When cubic perovskite cesium magnesium trichloride [Pm3̄m] is calculated with HSE, the calculated lowest direct bandgap is 5.84 eV. In experiments on CsMgCl3 (P63/mmc), the band gap is 8.5 eV. When Cd1 F7 Hf1 Tl1 [Cmcm] is calculated with r²SCAN, the calculated lowest direct bandgap is 5.59 eV. When Ba1 Cu4 S3 [P4/mmm] is calculated with HSE, the calculated lowest direct bandgap is 1.04 eV. When Br6 Ga2 Na1 Y1 [P2₁/c] is calculated with HSE, the calculated lowest direct bandgap is 4.13 eV. We ran HSE on In1 K2 O4 Y1 [P2/m] and found that its calculated lowest direct bandgap is 4.29 eV. We ran HSE on alpha-copper(I) gallium oxide and found that its calculated lowest direct bandgap is 3.88 eV. As measured, CuGaO2 (Pna21) has a band gap of 1.47 eV (powder, diffuse reflectance absorption edge). We ran HSE on Ir2 Sb2 Th1 Zr1 [I4̄2d] and found that its calculated lowest direct bandgap is 1.70 eV. When Ca1 Cd2 O6 Te1 [Pc] is calculated with HSE, the calculated lowest direct bandgap is 3.00 eV. When Hf1 O4 Sn1 [Pmn2₁] is calculated with HSE, the calculated lowest direct bandgap is 4.18 eV. When Cd1 Cs3 H5 [I4/mcm] is calculated with r²SCAN+rVV10, the calculated lowest direct bandgap is 2.92 eV. When caesium tellurite [P321] is calculated with HSE, the calculated lowest direct bandgap is 4.87 eV. We ran LDA on perovskite potassium magnesium trifluoride and found that its calculated lowest direct bandgap is 7.76 eV. We ran HSE on InSbO4 [P2/c] and found that its calculated lowest direct bandgap is 3.09 eV. When alpha-BaCu₂S₂ is calculated with HSE, the calculated lowest direct bandgap is 2.07 eV. In experiments on it, the band gap is 2.3 eV (α). We ran HSE on K1 Se2 Sm1 [R3̄m] (remark: 4f levels left out) and found that its calculated lowest direct bandgap is 3.34 eV. We ran HSE on Al2 Be1 S4 [Fd3̄m] and found that its calculated lowest direct bandgap is 3.20 eV. We ran HSE on Ag1 F1 S1 Sr1 [P4/nmm] and found that its calculated lowest direct bandgap is 2.32 eV. When Bi1 Br4 O4 Y3 [P4mm] is calculated with r²SCAN, the calculated lowest direct bandgap is 4.32 eV. We ran HSE on Ba2 Br2 Cd1 O2 [C2/m] and found that its calculated lowest direct bandgap is 4.92 eV. We ran r²SCAN on Na9Li19Si7O28 [P1] and found that its calculated lowest direct bandgap is 3.64 eV. When NaLiAl2O4 [R-3m] is calculated with HSE, the calculated lowest direct bandgap is 7.43 eV, the calculated density is 3.54 g/cm^3 and the formation energy ΔEcp relative to the most competing phases is 27 meV per atom. When Ga1 Li1 N4 Si2 [I4̄] is calculated with HSE, the calculated lowest direct bandgap is 4.87 eV. When w-boron monoarsenide is calculated with HSE, the calculated lowest direct bandgap is 2.98 eV. As measured, BAs (F-43m) has a smallest direct gap of 4.12 eV (298 K, ellipsometry). We ran r²SCAN on elpasolite Cs₂LiLuCl₆ and found that its calculated lowest direct bandgap is 5.84 eV.